Within rVV10, C10H6Cl2N2S2 (P-1) (at 3 GPa) is found to have a volume of 10.8 Å³/atom. In the lab, C10H6Cl2N2S2 (P-1) at ambient pressure shows a volume of 12.72 Å³/atom (153 K, diffraction).
Within PET-OMAD-S (machine-learned potential), Pb3MgSe4 (R-3m, rhombohedral) is found to have a lowest optical phonon at the zone centre (negative if imaginary) of 38.62 cm⁻¹.